DFT results

Task: estimate the HSE06 result for MnIrCu₂ [I4/mmm] (remark: without LO-TO splitting).
Answer: highest phonon wavenumber at q = 0 (without LO–TO splitting) 238 cm-1

Task: estimate the HISS result for YNiCuZn [R3m] (remark: without LO-TO splitting).
Answer: highest phonon wavenumber at q = 0 (without LO–TO splitting) 225 cm-1

Task: estimate the PBEsol result for BaSrZnB₂O₆ [Cm] (remark: without LO-TO splitting).
Answer: highest phonon wavenumber at q = 0 (without LO–TO splitting) 1232 cm-1

Task: estimate the PET-OMAD-S (machine-learned potential) result for MgSnN₂ [I4̄2d] (remark: without LO-TO splitting).
Answer: highest phonon wavenumber at q = 0 (without LO–TO splitting) 631 cm-1

Task: estimate the r2SCAN+D3(BJ) result for ZrSnS₂Te₂ [P3m1] (ε_[112̄0] = -0.75%, uniaxial) (remark: without LO-TO splitting).
Answer: highest phonon wavenumber at q = 0 (without LO–TO splitting) 304 cm-1

Q: What does SevenNet-l3i5 (machine-learned potential) give for SrCa₂LaNi [P4/mmm] (remark: without LO-TO splitting)?
A: The highest phonon wavenumber at q = 0 (without LO–TO splitting) is 176 cm-1.

Q: What does SevenNet-0 (machine-learned potential) give for LiSnBi [R3̄m] (remark: without LO-TO splitting)?
A: The highest phonon wavenumber at q = 0 (without LO–TO splitting) is 273 cm-1.

Q: What does HSE06 give for Zr₂Ti₂Ru [R3̄m] (remark: without LO-TO splitting)?
A: The highest phonon wavenumber at q = 0 (without LO–TO splitting) is 264 cm-1.

Q: What does PET-OMat-S (machine-learned potential) give for GdGa₃O₆ [R3] (ε_[0001] = -2.4%, uniaxial) (remark: without LO-TO splitting)?
A: The highest phonon wavenumber at q = 0 (without LO–TO splitting) is 645 cm-1.

Task: estimate the PET-OMAD-S (machine-learned potential) result for NiP2 [P21/c] (remark: without LO-TO splitting).
Answer: highest phonon wavenumber at q = 0 (without LO–TO splitting) 485 cm-1

Q: What does LDA give for YAsO₄ [I4₁/a] (with the lattice vectors of ScAsO₄) (remark: without LO-TO splitting)?
A: The highest phonon wavenumber at q = 0 (without LO–TO splitting) is 909 cm-1.
Experiment gives unstrained YAsO4 (I41/amd) a highest zone-centre phonon of 888 cm⁻¹ (powder, Raman).

Task: estimate the PBEsol result for Sr₂SeH₂ [I4/mmm] (+2.25% shear, axes [110] and [001]) (remark: without LO-TO splitting).
Answer: highest phonon wavenumber at q = 0 (without LO–TO splitting) 929 cm-1

Q: What does HSE06 give for Ca₃LaFe₄C₄ [I4mm] (remark: without LO-TO splitting)?
A: The highest phonon wavenumber at q = 0 (without LO–TO splitting) is 705 cm-1.

Q: What does HSE06 give for Cd₂GaAl [C2/m] (remark: without LO-TO splitting)?
A: The highest phonon wavenumber at q = 0 (without LO–TO splitting) is 190 cm-1.

Q: What does PBEsol give for Y₃Pd₂Ga [P4/mmm] (remark: without LO-TO splitting)?
A: The highest phonon wavenumber at q = 0 (without LO–TO splitting) is 183 cm-1.

Task: estimate the PBEsol result for SrHOI [P63mc] (at 6 GPa) (remark: without LO-TO splitting).
Answer: highest phonon wavenumber at q = 0 (without LO–TO splitting) 3554 cm-1